{"formula": "InAl2B2As5", "sg": "Cm", "xc": "DFT-HSE06", "calculated smallest direct gap [eV]": 0.813}
{"formula": "InGa5TeSe5", "sg": "Cm, No. 8", "xc": "PBEsol+D3", "calculated smallest direct gap [eV]": 0.658}
{"formula": "(010)-oriented ZnBi2O4 surface", "sg": "C2/m, No. 12", "case": "d_slab = 8.5 Å", "xc": "HSE12s+SOC", "calculated smallest direct gap [eV]": 3.245}
{"formula": "antifluorite Ca2Sn", "xc": "DFT-HSE06", "calculated smallest direct gap [eV]": 1.211, "experiment": "Ca2Sn (PbCl2 type, Pnma): band gap 0.9 eV"}
{"formula": "(010)-oriented Ba2CaIn2Sb4 surface", "sg": "C2/m, No. 12", "case": "d_slab = 5.1 Å", "xc": "HSEsol+SOC", "calculated smallest direct gap [eV]": 0.395}
{"formula": "InAl2As3", "sg": "Pmn2_1, No. 31", "xc": "DFT-HSE06", "calculated smallest direct gap [eV]": 1.638}
{"formula": "ZnIn2S4", "sg": "R3m", "xc": "vdW-DF3-opt2", "calculated smallest direct gap [eV]": 0.197, "experiment": "ZnIn2S4 (hexagonal, P63mc): band gap 2.4 eV (powder, UV-vis diffuse reflectance)"}
{"formula": "(100)-oriented NaAg2AsO4 surface", "sg": "I-42m, No. 121", "case": "d_slab = 4.9 Å", "xc": "DFT-HSE06", "calculated smallest direct gap [eV]": 2.482}
{"formula": "(001)-oriented ZnAs2 surface", "sg": "P4_32_12, No. 96", "case": "d_slab = 4.8 Å", "xc": "GLLB-SC", "calculated smallest direct gap [eV]": 2.631, "experiment": "bulk ZnAs2 (P21/c): band gap 0.9 eV (298 K)"}
{"formula": "SrV2O6", "sg": "C2/m, No. 12", "xc": "HISS+SOC", "calculated smallest direct gap [eV]": 4.831, "hole mass (harmonic mean over directions) [m_e]": 1.637}
{"formula": "Bi2O2S", "sg": "Pnnm, No. 58", "xc": "DFT-r2SCAN", "calculated smallest direct gap [eV]": 1.646}
{"formula": "ThS2", "sg": "Fm-3m", "case": "(311) surface, 11.9 Å film", "xc": "PBEsol+SOC", "calculated smallest direct gap [eV]": 2.094}
{"formula": "(111)-oriented Sc2CrH6 surface", "sg": "Fm-3m, No. 225", "case": "d_slab = 15.0 Å", "xc": "DFT-PBEsol", "calculated smallest direct gap [eV]": 0.738}
{"formula": "Cs2NaScH6", "case": "(110) slab, ~9 Å thick, outermost H replaced by Br", "xc": "DFT-PBEsol", "calculated smallest direct gap [eV]": 1.054}
{"formula": "TlHBr2", "case": "(100) slab, thickness ≈ 7 Å, indices referred to the ordered cell", "xc": "DFT-HSE06", "calculated smallest direct gap [eV]": 3.602}
{"formula": "GaBr2", "case": "(001) slab, ~10 Å thick, outermost Br replaced by I", "xc": "DFT-HSE06", "calculated smallest direct gap [eV]": 3.702}
{"formula": "CdZn4S4Se", "sg": "I-4m2", "xc": "DFT-PBEsol", "calculated smallest direct gap [eV]": 1.521}
{"formula": "(11-20)-oriented Li4SrAs2 surface", "sg": "R-3m, No. 166", "case": "d_slab = 8.7 Å", "xc": "DFT-HSE06", "calculated smallest direct gap [eV]": 1.698}
{"formula": "InSb5Te9", "sg": "Cm", "case": "sheet, 2 layers", "xc": "r2SCAN+D3(BJ)", "calculated smallest direct gap [eV]": 0.612}
{"formula": "(100)-oriented CsLiPbSe2 surface", "sg": "C2/m, No. 12", "case": "d_slab = 7.6 Å", "xc": "r2SCAN+rVV10", "calculated smallest direct gap [eV]": 2.038}
{"formula": "(110)-oriented YScN2 surface", "sg": "I4_1/amd, No. 141", "case": "d_slab = 16.6 Å", "xc": "HSEsol", "calculated smallest direct gap [eV]": 1.536}
{"formula": "Li2PbO3", "case": "(010) film, about 14 Å thick, with Cr for the outermost Pb", "xc": "DFT-HSE06", "calculated smallest direct gap [eV]": 2.486}
{"formula": "(100)-oriented CaYSe2F surface", "sg": "P4/nmm, No. 129", "case": "d_slab = 7.9 Å", "xc": "DFT-PBEsol", "calculated smallest direct gap [eV]": 0.977}
{"formula": "LuOBr", "sg": "R-3m, No. 166", "xc": "optB88-vdW", "remark": "doubtful: the cell isn't fully relaxed", "calculated smallest direct gap [eV]": 3.930}